First-principles data

GeTe [P63mc] by rev-vdW-DF2 => total energy with respect to the NaCl-type structure 162.4 meV per atom
CsRb [P4/mmm], -3.6% biaxial strain in the (001) plane by optB86b-vdW => mean density of states in a window of roughly ±0.2 eV centred on EF 0.986 states/eV per atom, average vF 4.570 10⁵ m/s, half-trace of the in-plane stress tensor (compression negative) 0.043 GPa
rock-salt SnS [Fm-3m], +2% biaxial strain in the (001) plane by GGA-PBEsol (remark: without LO-TO splitting) => highest-frequency Γ mode without LO–TO splitting 60 1/cm
W3MnCo4P4 [Pm], -1.6% biaxial strain in the (010) plane by MACE-MPA-0 (machine-learned potential) => E_strained − E_unstrained 6.936 meV per atom, half-trace of the in-plane stress tensor (compression negative) -6.246 GPa
Si2CGe [Cm], -3.6% biaxial strain in the (010) plane by AM05 => mean density of states in a window of roughly ±0.2 eV centred on EF 0.101 states/eV per atom
Ga4SeS3 [P3m1], -0.8% biaxial strain in the (0001) plane by PBE+D3(BJ) => computed band gap 1.48 eV
Pt2WS6, free-standing 2D crystal by r²SCAN => mean density of states in a window of roughly ±0.2 eV centred on EF 0.600 states/eV per atom
tetragonal CuLaOSe [#129], (001) in-plane biaxial strain of +2% by GGA-PBEsol => volume per atom 17.7 Å3/atom [measured: unstrained CuLaOSe (P4/nmm): volume = 18.19 Å³/atom (diffraction)]
Ni3Al2 [P4/mmm], +2.25% biaxial strain in the (001) plane by GGA-PBE (remark: doubtful) => maximum atom-resolved spin moment 0.180 μ_B
monoclinic MnCrCd2F10 [#14] by PBE+U => net magnetic moment μ 0.50 μ_B/atom
Ti3SiO8 [Cmmm] by GGA-PBE => computed band gap 1.60 eV
Ga2AlSb3 [P3m1] by r²SCAN => volume per atom 29.0 Å3/atom
trigonal SnMg2O4 [#164] by GGA-PBEsol => lowest zone-center optical phonon frequency (negative if imaginary) -43.57 1/cm
tetragonal ordered Mg0.5Zn0.5O [#115], (001) in-plane biaxial strain of -0.75% by GW (G₀W₀@PBE) => computed smallest direct gap 3.596 eV [measured: Mg0.5Zn0.5O (alloy, P63mc): band gap = 4.5 eV (film)]
hexagonal BN [#187] by non-SCC DFTB (tight binding) => computed band gap 0.00 eV [measured: BN (phase not stated): band gap = 6.4 eV (300 K, indirect)]
Sn2VSe6, sheet by r²SCAN => mean density of states in a window of roughly ±0.2 eV centred on EF 0.369 states/eV per atom, spin polarisation near the Fermi level 72.22 %, maximum atom-resolved spin moment 1.338 μ_B